Calculations on LaIr2Si2 [I4/mmm, no. 139] with PET-OMAD-S (machine-learned potential) yield a polycrystalline shear modulus in the Voigt-Reuss-Hill approximation of 103.0 GPa, a VRH Young's modulus of 252.7 GPa, an elastic stiffness c11 of 294.5 GPa, an elastic stiffness c12 of 124.8 GPa, an elastic stiffness c13 of 87.32 GPa and an elastic stiffness c33 of 221.9 GPa.
Calculations on HfSiC2 [P-4m2, no. 115] with PET-MAD-S 1.6 (machine-learned potential) yield a polycrystalline shear modulus in the Voigt-Reuss-Hill approximation of 61.86 GPa, a VRH Young's modulus of 165.6 GPa, an elastic stiffness c11 of 307.1 GPa, an elastic stiffness c12 of 83.18 GPa, an elastic stiffness c13 of 140.8 GPa and an elastic stiffness c33 of 200.2 GPa.
With PBEsol, we obtain for ordered K0.5Na0.5Br [P4/mmm, no. 123] a polycrystalline shear modulus in the Voigt-Reuss-Hill approximation of 9.43 GPa, a VRH Young's modulus of 24.07 GPa, a maximum phonon frequency at Γ (simulation cell) of 159.3 1/cm, an enthalpy of mixing ΔH_mix from the Fm-3m end members NaBr and KBr of 37.21 meV atom⁻¹, a polycrystalline Poisson's ratio ν (Hill average) of 0.276 and a longitudinal acoustic velocity (polycrystalline average) of 3.207 km/s.
With PET-OMAD-S (machine-learned potential), we obtain for Nb3V [Fm-3m, no. 225] a polycrystalline shear modulus in the Voigt-Reuss-Hill approximation of 17.66 GPa, a VRH Young's modulus of 50.96 GPa, a maximum phonon frequency at Γ (simulation cell) of 233.9 1/cm, a mixing energy relative to V and Nb in the Im-3m structure of 46.77 meV atom⁻¹, a polycrystalline Poisson's ratio ν (Hill average) of 0.443 and a longitudinal acoustic velocity (polycrystalline average) of 4.545 km/s.
Calculations on GaBP2 [P-4m2, no. 115] ((001) biaxial strain, ε = +3%) with PBEsol yield a polycrystalline shear modulus in the Voigt-Reuss-Hill approximation of 78.47 GPa, a VRH Young's modulus of 186.5 GPa, an elastic stiffness c11 of 196.8 GPa, an elastic stiffness c12 of 28.84 GPa and an elastic stiffness c13 of 64.32 GPa.
With PBEsol, we obtain for CaGaSnH [P3m1, no. 156] a polycrystalline shear modulus in the Voigt-Reuss-Hill approximation of 33.25 GPa, a VRH Young's modulus of 80.73 GPa, an elastic stiffness c11 of 119.4 GPa, an elastic stiffness c12 of 35.91 GPa, an elastic stiffness c13 of 20.99 GPa and an elastic stiffness c33 of 58.83 GPa.
With PET-OMAD-S (machine-learned potential), we obtain for In3P2Sb [I-4m2] a polycrystalline shear modulus in the Voigt-Reuss-Hill approximation of 23.31 GPa, a VRH Young's modulus of 61.17 GPa, an elastic stiffness c11 of 89.69 GPa, an elastic stiffness c12 of 27.46 GPa, an elastic stiffness c13 of 44.77 GPa and an elastic stiffness c33 of 75.29 GPa.
With PET-OMAD-S (machine-learned potential), we obtain for Sc3In [Pm-3m, no. 221] a polycrystalline shear modulus in the Voigt-Reuss-Hill approximation of 39.78 GPa, a VRH Young's modulus of 97.31 GPa, an elastic stiffness c11 of 94.10 GPa, an elastic stiffness c12 of 40.80 GPa, an elastic stiffness c44 of 52.03 GPa and a polycrystalline Poisson's ratio ν (Hill average) of 0.223.
Calculations on Li8Te3S [Pm-3m] with PET-OMAD-S (machine-learned potential) yield a polycrystalline shear modulus in the Voigt-Reuss-Hill approximation of 19.23 GPa, a VRH Young's modulus of 47.01 GPa, a maximum phonon frequency at Γ (simulation cell) of 421.9 1/cm, an enthalpy of mixing ΔH_mix from the Fm-3m end members Li2S and Li2Te of 27.06 meV atom⁻¹, a polycrystalline Poisson's ratio ν (Hill average) of 0.222 and a longitudinal acoustic velocity (polycrystalline average) of 4.107 km/s.
With GFN1-xTB (tight binding), we obtain for Cu3AgBr4 [Pm-3m, no. 221] a polycrystalline shear modulus in the Voigt-Reuss-Hill approximation of 17.34 GPa, a VRH Young's modulus of 47.77 GPa, a maximum phonon frequency at Γ (simulation cell) of 178.8 1/cm, a polycrystalline Poisson's ratio ν (Hill average) of 0.377, a longitudinal acoustic velocity (polycrystalline average) of 3.828 km/s and a S-wave velocity of the polycrystalline material of 1.699 km/s.
Calculations on BeHg3Te4 [P-43m, no. 215] with PET-OMAD-S (machine-learned potential) yield a polycrystalline shear modulus in the Voigt-Reuss-Hill approximation of 15.45 GPa, a VRH Young's modulus of 41.73 GPa, a maximum phonon frequency at Γ (simulation cell) of 403.7 1/cm, an enthalpy of mixing ΔH_mix from the F-43m end members HgTe and BeTe of 22.34 meV atom⁻¹, a polycrystalline Poisson's ratio ν (Hill average) of 0.351 and a longitudinal acoustic velocity (polycrystalline average) of 2.988 km/s.
Calculations on c-boron nitride ((001) biaxial strain, ε = -4.5%) with PBEsol yield a polycrystalline shear modulus in the Voigt-Reuss-Hill approximation of 431.8 GPa, a VRH Young's modulus of 1004 GPa, an E(ε) − E(0) of 72.89 meV atom⁻¹, an avg. in-plane stress (+ = tension) of -47.35 GPa and a polycrystalline Poisson's ratio ν (Hill average) of 0.163. When unstrained BN (cubic (c-BN), F-43m) is measured, the shear modulus is 405 GPa. When unstrained BN (cubic, F-43m) is measured, the Young's modulus is 847 GPa and the Poisson's ratio is 0.15.
Calculations on L12 ScIn3 with PET-OMAD-S (machine-learned potential) yield a polycrystalline shear modulus in the Voigt-Reuss-Hill approximation of 26.52 GPa, a VRH Young's modulus of 69.76 GPa, an elastic stiffness c11 of 95.53 GPa, an elastic stiffness c12 of 46.62 GPa, an elastic stiffness c44 of 28.00 GPa and a maximum phonon frequency at Γ (simulation cell) of 187.0 1/cm.
With LDA, we obtain for griceite (lithium fluoride) a polycrystalline shear modulus in the Voigt-Reuss-Hill approximation of 62.33 GPa, a VRH Young's modulus of 151.0 GPa, an elastic stiffness c11 of 159.7 GPa, an elastic stiffness c12 of 50.77 GPa and an elastic stiffness c44 of 68.19 GPa. Experiment gives it a shear modulus of 48.5 GPa, a Young's modulus of 110 GPa, a C11 of 113.97 GPa (NaCl type, single crystal, 298 K, adiabatic), a C12 of 42 GPa (single crystal, 300 K) and a C44 of 62.8 GPa (single crystal, 300 K).
With PET-OMAD-S (machine-learned potential), we obtain for zircon-type yttrium orthovanadate a polycrystalline shear modulus in the Voigt-Reuss-Hill approximation of 49.56 GPa, a VRH Young's modulus of 132.3 GPa, an elastic stiffness c11 of 238.7 GPa, an elastic stiffness c12 of 49.77 GPa, an elastic stiffness c13 of 83.84 GPa and an elastic stiffness c33 of 306.4 GPa. Experiment gives it a Young's modulus of 133 GPa, a C11 of 244.5 GPa (zircon, 300 K, ultrasonic), a C12 of 48.9 GPa, a C13 of 81.2 GPa and a C33 of 313.7 GPa (zircon, 300 K, ultrasonic).
With PBE, we obtain for C [Fd-3m] (at 6 GPa) a polycrystalline shear modulus in the Voigt-Reuss-Hill approximation of 532.7 GPa, a VRH Young's modulus of 1150 GPa, an elastic stiffness c11 of 1082 GPa, an elastic stiffness c12 of 141.4 GPa and an elastic stiffness c44 of 578.8 GPa. Measurements on C (cubic, Fd-3m) at ambient pressure find a C12 of 125 GPa (single crystal). Measurements on C (diamond, Fd-3m) at ambient pressure find a shear modulus of 511.1 GPa (single crystal, unrelaxed, resolved on {111}<110> slip system, from measured elastic constants), a Young's modulus of 1200 GPa (natural diamond), a C11 of 1076 GPa (single crystal, 298 K, adiabatic) and a C44 of 576 GPa (single crystal, 298 K, adiabatic).
Calculations on SnGe4Pb [I-4m2, no. 119] with PET-OMAD-S (machine-learned potential) yield a polycrystalline shear modulus in the Voigt-Reuss-Hill approximation of 21.82 GPa, a VRH Young's modulus of 56.95 GPa, an elastic stiffness c11 of 82.04 GPa, an elastic stiffness c12 of 25.53 GPa, an elastic stiffness c13 of 38.41 GPa and an elastic stiffness c33 of 70.08 GPa.
Calculations on NaBiSe2 [R-3m] with PET-OMAD-S (machine-learned potential) yield a polycrystalline shear modulus in the Voigt-Reuss-Hill approximation of 21.38 GPa, a VRH Young's modulus of 53.50 GPa, an elastic stiffness c11 of 68.51 GPa, an elastic stiffness c12 of 20.35 GPa, an elastic stiffness c13 of 23.48 GPa and an elastic stiffness c33 of 52.53 GPa.
With PBEsol, we obtain for KScO2 [R-3m, no. 166] a polycrystalline shear modulus in the Voigt-Reuss-Hill approximation of 66.97 GPa, a VRH Young's modulus of 166.1 GPa, an elastic stiffness c11 of 230.5 GPa, an elastic stiffness c12 of 63.99 GPa and an elastic stiffness c13 of 42.57 GPa.
Calculations on half-Heusler ScNiSb with PET-OMAD-S (machine-learned potential) yield a polycrystalline shear modulus in the Voigt-Reuss-Hill approximation of 62.88 GPa, a VRH Young's modulus of 158.0 GPa, an elastic stiffness c11 of 197.1 GPa, an elastic stiffness c12 of 63.74 GPa, an elastic stiffness c44 of 60.49 GPa and a polycrystalline Poisson's ratio ν (Hill average) of 0.257.
With PET-MAD-S 1.6 (machine-learned potential), we obtain for InAuCuSn [P3m1] a polycrystalline shear modulus in the Voigt-Reuss-Hill approximation of 18.34 GPa, a VRH Young's modulus of 51.13 GPa, an elastic stiffness c11 of 93.95 GPa, an elastic stiffness c12 of 79.69 GPa, an elastic stiffness c13 of 59.36 GPa and an elastic stiffness c33 of 142.5 GPa.
With PBEsol, we obtain for GaAl2N3 [I-4m2, no. 119] a polycrystalline shear modulus in the Voigt-Reuss-Hill approximation of 114.3 GPa, a VRH Young's modulus of 287.5 GPa, an elastic stiffness c11 of 390.5 GPa, an elastic stiffness c12 of 49.37 GPa and an elastic stiffness c13 of 155.5 GPa.
Calculations on HfCu2In [Fm-3m, no. 225] with PET-OMAD-S (machine-learned potential) yield a polycrystalline shear modulus in the Voigt-Reuss-Hill approximation of 48.40 GPa, a VRH Young's modulus of 128.7 GPa, an elastic stiffness c11 of 163.2 GPa, an elastic stiffness c12 of 107.2 GPa, an elastic stiffness c44 of 69.84 GPa and a polycrystalline Poisson's ratio ν (Hill average) of 0.330.
With PET-OMAD-S (machine-learned potential), we obtain for half-Heusler niobium iron antimonide a polycrystalline shear modulus in the Voigt-Reuss-Hill approximation of 71.32 GPa, a VRH Young's modulus of 185.2 GPa, an elastic stiffness c11 of 289.6 GPa, an elastic stiffness c12 of 84.95 GPa, an elastic stiffness c44 of 55.81 GPa and a polycrystalline Poisson's ratio ν (Hill average) of 0.298.